formula	symmetry	case	functional	remark	result	experimental value
MoW$_{2}$Ti$_{2}$Ta	Amm2	-	GGA-PBEsol	without LO-TO splitting	highest zone-center phonon frequency 273 cm⁻¹	-
YScAs2O8	I-4m2	-	GGA-PBEsol	-	formation energy -2.37 eV per atom	-
SnIrCa	P4/nmm	-1.5% isotropic strain within the (001) plane	optB86b-vdW	-	calculated band gap 0.00 eV	-
CaAl2S4	I422	-	HSE	-	calculated smallest direct gap 4.802 eV	CaAl2S4 (Fddd): optical gap = 4.83 eV (at 13 K, by optical absorption, on a single crystal)
Ga$_{3}$SeS$_{2}$	P$\bar{1}$	-	r2SCAN+D3(BJ)	-	mean distance from Se to its 3 nearest neighbours 2.448 Å	-
VTlOBr$_{3}$Cl	P1	-	rVV10	-	volume 25.1 Å³ per atom	-
AlGa$_{2}$As$_{3}$	Pmm2	-	r²SCAN	-	formation energy -0.52 eV per atom	-
Ti2WNi	Fm-3m	+0.5% uniaxial strain along [001]	r²SCAN	-	volume 14.5 Å³ per atom	-
In3Al4P4As3	R3m	-	PET-MAD-S 1.6 (machine-learned potential)	-	formation energy -0.51 eV per atom	-
NbZr$_{3}$CN$_{3}$	Amm2	-	r2SCAN+SOC	-	formation energy -1.57 eV per atom	-
Bi$_{2}$Ca$_{2}$Ba	P$\bar{3}$m1	-	GGA-PBEsol	-	elastic constant C13 21.03 GPa; elastic constant C33 36.15 GPa; elastic constant C44 23.05 GPa; Poisson's ratio (Hill average) 0.269; longitudinal speed of sound in a polycrystal 3.071 km/s; transverse speed of sound in a polycrystal 1.725 km/s	-
MgLa2O4	Imma	-	DD-RSH-CAM	-	calculated band gap 5.69 eV	-
PdLa$_{2}$Si$_{3}$	Pmm2	-	r²SCAN	-	longest distance from Pd to its first shell of neighbours 2.420 Å	-
PbSn$_{4}$GeSi$_{2}$	I$\bar{4}$	-	r2SCAN+SOC	-	volume 30.0 Å³ per atom	-
WPd$_{3}$S$_{3}$Se$_{2}$	Cm	-	r²SCAN	doubtful: the average over energy may be far from the value at the Fermi level itself, and can even change the other way	density of states within about 0.2 eV of the Fermi level 0.411 states/eV per atom	-
BaSrMgAs2	Cmc21	-	GGA-PBEsol	-	bulk modulus 40 GPa	-
CdKRbO$_{2}$	I4mm	-	AK13	-	calculated smallest direct gap 3.028 eV	-
BiIrSe	P2$_{1}$3	-	GGA-PBEsol	-	volume 20.8 Å³ per atom	-
zinc-blende ZnS	F$\bar{4}$3m	+1.6% isotropic strain within the (110) plane	Stillinger-Weber (force field)	-	energy relative to the unstrained cell 2.992 meV/atom; mean in-plane stress, positive in tension 1.516 GPa	-
Mg4Se3Te	Cm	-	r2SCANh+SOC	-	calculated smallest direct gap 3.029 eV	-
SnSi$_{4}$C	Imm2	-	HSE	-	transverse speed of sound in a polycrystal 4.295 km/s; elastic Debye temperature 536.8 K	-
Na2AgAuF8	Fmmm	-	r2SCAN+D3(BJ)	-	mean electronic relative permittivity 2.610; long-wavelength refractive index (mean over directions) 1.615	-
Au	-	[110] axis strained uniaxially by +2%	r²SCAN	-	volume 17.6 Å³ per atom	unstrained Au (Fm-3m): volume = 16.88 Å³/atom (293 K, diffraction)
cotunnite-type SrH2	Pnma	-	DD-PBE0	-	calculated band gap 4.79 eV	-
Cu2InGa	P4/mmm	-	r²SCAN	-	volume 15.3 Å³ per atom	-
Ga$_{3}$InN$_{3}$Sb	Pm	-	LDA	doubtful: it includes the strain energy of another functional's geometry	formation energy -0.13 eV per atom	-
Sn$_{3}$AlC$_{3}$N	Pm	-	GGA-PBEsol	-	formation energy 0.36 eV per atom	-
SnPtIrSc	I$\bar{4}$m2	-	HSE	-	formation energy -0.96 eV per atom	-
Al$_{4}$Pt$_{2}$Rh	R$\bar{3}$m	-	GGA-PBEsol	-	density of states within about 0.2 eV of the Fermi level 0.152 states/eV per atom; shear modulus (Hill average) 90.86 GPa; Young's modulus (Hill average) 232.4 GPa; elastic constant C11 301.2 GPa; elastic constant C12 118.1 GPa; elastic constant C13 111.2 GPa	-
PtRh$_{2}$Cr	C2/m	-	GAM	doubtful	net magnetic moment 0.44 μB per atom	-
PtRbO$_{6}$Br	P312	-	r2SCAN+D3(BJ)-ATM	-	formation energy -0.41 eV per atom	-
wurtzite MgSe	-	[1$\bar{1}$00] axis strained uniaxially by +2.25%	LDA	-	volume 25.4 Å³ per atom	-